Crystal; Space group; Case; experiment; Functional; Remark; Result
Ti4C3N; Pm-3m; -; -; PET-MAD-S 1.6 (machine-learned potential); -; lowest optical phonon at the zone centre (negative if imaginary) 253.9 cm⁻¹
A15 V3Pb; -; -0.8% uniaxial deformation along [111]; -; GGA-PBE; -; "density of states within about 0.2 eV of the Fermi level 1.351 states/eV per atom; energy relative to the unstrained cell 0.008 meV/atom; uniaxial stress, positive in tension -0.182 GPa"
Ga3P2As; P3m1; -; -; MACE-MPA-0 (machine-learned potential); -; "shear modulus (Hill average) 41.27 GPa; Young's modulus (Hill average) 105.2 GPa; elastic constant C11 138.3 GPa; elastic constant C12 50.37 GPa; elastic constant C13 43.48 GPa; elastic constant C33 146.2 GPa"
1T-PtSe2; P-3m1; +2.25% shear strain between [1-100] and [0001]; -; rev-vdW-DF2; without LO-TO splitting; highest zone-center phonon 220 cm-1
Co20Zn3C6; Fm-3m; -; -; GGA-PBE; -; volume 9.6 Å³/atom
Al2NP; R3m; -0.75% uniaxial strain along [0001]; -; GGA-PBE; -; volume 15.2 Å³/atom
TiWAl6; P4/mmm; -; -; GGA-PBEsol; -; "density 5.412 g/cm³; mean distance to the nearest neighbour 2.682 Å; lattice constant a 3.793 Å; lattice constant c 8.395 Å; mean distance from the Ti site to its 12 nearest neighbours 2.777 Å"
ordered CdS0.5Te0.5; P3m1; +1% (0001) biaxial strain; -; Stillinger-Weber (force field); -; lowest optical phonon at the zone centre (negative if imaginary) 71.90 cm⁻¹
Cu2Se; Pn-3m; -; Cu2Se (phase not stated): band gap 1.2 eV; PBE0; -; calculated band gap 3.67 eV
NbWMo2; Pm; -3% biaxial strain in the (001) plane; -; GGA-PBE; -; "longest distance from Nb to its first shell of neighbours 2.868 Å; strain normal to the (001) plane 3.387 %"
Co3Cu; P-3m1; +1.5% biaxial strain parallel to (11-20), zero out-of-plane strain; -; GGA-PBEsol; -; magnetic moment 1.17 μB/atom
NaRh3Cr2O8; R3m; -; -; PBE+U; -; "lattice constant a 6.273 Å; lattice constant c 14.60 Å"
antiperovskite La3InN; Pm-3m; at a pressure of 1 GPa; -; PBE+D3; -; lowest optical phonon at the zone centre (negative if imaginary) 74.79 cm⁻¹
CdSn3Zn2O6; P4mm; -; -; rev-vdW-DF2; -; formation energy -1.18 eV/atom
CsSn2Cl5; I4/mcm; -; -; GGA-PBE; -; calculated band gap 3.06 eV
AgInBi2; Immm; -; -; PET-OMAD-S (machine-learned potential); -; volume 26.9 Å³/atom
6H-carborundum; -; -1% (10-10) biaxial strain; unstrained SiC (3C, F-43m): smallest direct gap 6.0 eV (298 K); HSE06@PBE; -; calculated smallest direct gap 4.122 eV
γ'-molybdenum monocarbide; -; -; -; PET-OMat-S (machine-learned potential); -; volume 10.4 Å³/atom
Mg3Co11As6P; Pm; -; -; GGA-PBE; -; magnetic moment 0.03 μB/atom
wurtzite mercury(II) sulfide; P6_3mc; starting from the wurtzite structure; HgS (F-43m): volume 25.05 Å³/atom (diffraction); PET-OMat-S (machine-learned potential); -; volume 27.0 Å³/atom
ordered KTa0.5Nb0.5O3; P4/mmm; -; KTa0.5Nb0.5O3 (alloy): band gap 3.6 eV; GGA-PBEsol; -; calculated band gap 1.62 eV
GeBi4Te7; P-3m1; -1.5% uniaxial deformation along [0001]; -; DFT-LDA; -; "energy relative to the unstrained cell 0.970 meV/atom; uniaxial stress, positive in tension -0.659 GPa"
Ca3SSe2; P-6m2; -; -; PET-OMat-S+D3(BJ) (machine-learned potential); -; elastic constant C44 33.39 GPa
tungsten(IV) telluride (WTe2); Pmn2_1; -3.6% biaxial strain parallel to (001), zero out-of-plane strain; -; MS2; -; density of states within about 0.4 eV of the Fermi level 0.241 states/eV per atom
CrFeN2; P-4m2; -; -; r²SCAN; -; magnetic moment 0.51 μB/atom
Ta5TiN3; Cm; -; -; r²SCAN; -; "density 13.97 g/cm³; mean distance to the nearest neighbour 2.132 Å; lattice constant a 5.257 Å; lattice constant b 9.176 Å; lattice constant c 4.900 Å; β of the conventional cell 90.78 °"
ordered Sb2Se0.5S2.5; P2_1/m; -; -; r²SCAN; -; calculated band gap 1.27 eV
Hf5SiN8; I-4; -; -; PBE0@PBE; -; calculated smallest direct gap 3.402 eV
LaAsTe; Pnma; +2.4% (001) biaxial strain; unstrained LaAsTe (Pnma): volume 28.05 Å³/atom (153 K, diffraction); GGA-PBE; -; volume 29.7 Å³/atom
CsCl-type ruthenium monoaluminide; -; -; volume 13.39 Å³/atom (diffraction); r²SCAN; -; volume 13.3 Å³/atom
cubic Laves phase LuAl2; Fd-3m; -; -; GGA-PBE; without LO-TO splitting; highest zone-center phonon 410 cm-1
Pd2Au; Cmcm; at a pressure of 4 GPa; -; PET-OMat-S (machine-learned potential); -; volume 15.8 Å³/atom